Calculated properties

[optB86b-vdW] WTaSe₃Te (P3m1), ε_[11-20] = -0.8%, uniaxial: cell volume per atom = 22 A^3/atom
[PBEsol] Y₂CuS₄ (I4/mmm): cell volume per atom = 19 A^3/atom
[r2SCAN] WTiO₄ (Pmn2₁): cell volume per atom = 11 A^3/atom
[PBEsol] PbSnO₂Se (I4mm), at p = 3 GPa: cell volume per atom = 17 A^3/atom
[PBE] La₅YO₉ (P3m1), +1.5% (11-20) biaxial strain: cell volume per atom = 16 A^3/atom
[PBE] K2NiF4-type barium orthoplumbate: cell volume per atom = 18 A^3/atom; vs observed: volume 17.53 Å³/atom (diffraction)
[PBE] HfZrS₄ (P-4m2): cell volume per atom = 21 A^3/atom
[PBE] ZnSnBi2 (R3m): cell volume per atom = 36 A^3/atom
[CHGNet 0.3.0 (machine-learned potential)] Sb (Fm-3m): cell volume per atom = 27 A^3/atom; vs observed: volume 24.49 Å³/atom (diffraction)
[PBE+D3] NaCl-type indium monotelluride, at p = 4 GPa: cell volume per atom = 28 A^3/atom; vs observed: InTe (Fm-3m) at ambient pressure: volume 29.22 Å³/atom (diffraction)
[EAM (force field)] Co₄Cu₃Al₇ (P3m1), ε_[11-20] = -1.6%, uniaxial (remark: doubtful: it relaxed to a cell whose proportions differ from the given one's by over 8%): cell volume per atom = 14 A^3/atom
[PBE] K4CdP2 (R-3m): cell volume per atom = 37 A^3/atom